[mBEEF] L12 FePt3 (Pm-3m), +1.6% uniaxial strain along [111] (remark: not the ground state): magnetization M = 1.1 μ_B/atom; vs experiment: unstrained FePt3 (disordered fcc, Fm-3m): saturation moment per atom = 1 μB (disordered by cold working, low temperature)
[AM05+SOC] AlNiCo (I4mm, #107): D(E) averaged from about 0.2 eV below to about 0.2 eV above EF = 1.419 states/eV per atom, largest single-site spin moment (m_max) = 0.608 μ_B, maximum magnitude of the site-projected orbital moment = 0.026 μ_B
[N12] InRhU (P-62m, #189): theoretical energy band gap = 0.0 eV
[r²SCAN] ZnSiO₃ (Ibam, #72), uniaxial strain ε = +2% along [001]: static relative permittivity = 5
[HSE06+D3] SeOH₂ (Pca2₁, #29): theoretical energy band gap = 3.2 eV
[r²SCAN] AlIrU (P-62m, #189): D(E) averaged from about 0.2 eV below to about 0.2 eV above EF = 0.841 states/eV per atom, spin polarisation near the Fermi level = 32.24 %, largest single-site spin moment (m_max) = 1.912 μ_B; vs experiment: ordered moment = 0.93 μB (for U, neutron diffraction)
[HSE06] SnAg₂MgTe₄ (Ama2, #40): V/N = 34 Å3/atom
[PBEsol] PtCoFe₂La₂B₄ (C222, #21), uniaxial strain ε = +0.75% along [001]: D(E) averaged from about 0.2 eV below to about 0.2 eV above EF = 0.495 states/eV per atom, E(ε) − E(0) = 0.694 meV/atom, tension-positive uniaxial stress = 2.211 GPa
[PBEsol] Ni₂AgCu₅ (I4/mmm, #139) (remark: without LO-TO splitting): highest optical phonon frequency at Γ = 270 cm⁻¹
[optB88-vdW] AuPt₂Sr₆ (P-31m, #162), +2.4% equibiaxial strain in (0001): V/N = 39 Å3/atom
[rSCAN] SrS (Pm-3m), at 3 GPa: mh* (harmonic average over directions) = 0.427 m_e
[r²SCAN] VTi₂ZrC₄ (C2/m, #12), -3.6% equibiaxial strain in (001) (remark: doubtful: the average over energy may be far from the value at the Fermi level itself, and can even change the other way): D(E) averaged from about 0.2 eV below to about 0.2 eV above EF = 0.263 states/eV per atom
[rVV10] C₂H₆Cl₅SeTa (Cmc2₁, #36), biaxially strained by +2% in the (001) plane, cell otherwise fixed (remark: doubtful): effective mass of electrons = 4.74 m_e
[r²SCAN] Ru₁₂Mo (Im-3, #204), +1.5% equibiaxial strain in (001): V/N = 14 Å3/atom
[SevenNet-l3i5 (machine-learned potential)] Au₆PdV (C2/m, #12): formation energy per atom = 0.0 eV/atom
[MS2] ordered Ga₂CS₀.₅Se₀.₅ (I-4, #82), at the lattice parameters of Al₄C₂SSe: mh* (harmonic average over directions) = 0.306 m_e
[r²SCAN] hexagonal NiSrO₃, pressurized to 3 GPa (remark: doubtful): mh* (harmonic average over directions) = 3.642 m_e
[r2SCAN+rVV10] Sn₃MoSe₈ (P-3m1, #164) (remark: doubtful: it includes the strain energy of another functional's geometry): formation energy per atom = -0.4 eV/atom
[DD-RSH-CAM] SnSi5N8 (Pm), +4.5% shear strain between [010] and [001]: R(589 nm) = 10.33 %, refractive index n (λ = 589 nm) = 1.947, extinction coefficient at 589 nm = 0.000, refractive index n (λ = 193 nm) = 2.345, extinction coefficient at 193 nm = 0.147
[PBEsol] ZnIrCrTi (F-43m, #216): magnetization M = 0.7 μ_B/atom
[PET-OMat-S (machine-learned potential)] PtRuIr₂Ca₄N₄ (Fmmm, #69): lowest optical phonon frequency at Γ (imaginary shown as negative) = 64.20 cm⁻¹
[PET-OMat-S (machine-learned potential)] InCoGaF6 (C2): V/N = 17 Å3/atom
[PBEsol0] HfZr₂S₂Se₄ (P3m1, #156), +1.5% equibiaxial strain in (0001): photon energy at which the absorption coefficient reaches 10 μm⁻¹ = 2.700 eV, R(589 nm) = 27.70 %, refractive index n (λ = 589 nm) = 3.222, extinction coefficient at 589 nm = 0.000, refractive index n (λ = 193 nm) = 2.602, extinction coefficient at 193 nm = 1.782
[r²SCAN] Ni₂Mo₃Nb₃ (P4mm, #99): volumetric mass density = 9.281 g/cm3, average nearest-neighbor distance = 2.639 Å, lattice parameter a = 4.340 Å, cell parameter along the c axis = 6.497 Å, avg. NN distance at the Nb site (12 neighbors) = 2.872 Å